Formula & Symmetry & Method & Volume [Å³/atom] & observed \\
\hline
Si2N2O & Cmc21 & SevenNet-0 (machine-learned potential) & 12.2 & volume = 11.82 Å³/atom (diffraction) \\
hexagonal La$_{2}$CoNi$_{7}$Zn$_{2}$ & P-6m2, hexagonal & PET-OMat-S (machine-learned potential) & 14.8 & - \\
WCrGe2Si2 & Amm2 & MACE-MPA-0 (machine-learned potential) & 13.9 & - \\
MgHg3Te4 & P-43m & RPBE & 36.7 & - \\